First-principles data

compound; space group; case; method; V/N [Å3/atom]; lab value
L12 Pt3Sn; Pm-3m; -; PET-OMat-S (machine-learned potential); 17; volume = 16.00 Å³/atom (diffraction)
GaAlNP; P3m1; -; PBEsol; 15; -
Si7C3Ge4; R3m; -1% biaxial strain in the (0001) plane; PBE; 16; -
aluminum lutetium oxide AlLuO3; P3m1; -; r2SCAN; 12; -
tin silicide SnSi2; P-3m1; -; PET-MAD-S 1.6 (machine-learned potential); 25; -
SnSiO4; Cmmm; -0.8% uniaxial strain along [100]; CHGNet 0.3.0 (machine-learned potential); 10; -
barium zirconium titanium oxide Ba3ZrTi2O9; P4mm; uniaxial strain ∥ [001]: +1%; MACE-MPA-0+D3(BJ) (machine-learned potential); 14; -
cadmium nickel chromium oxide Cd3NiCr8O16; Cm; -; PBE+U; 12; -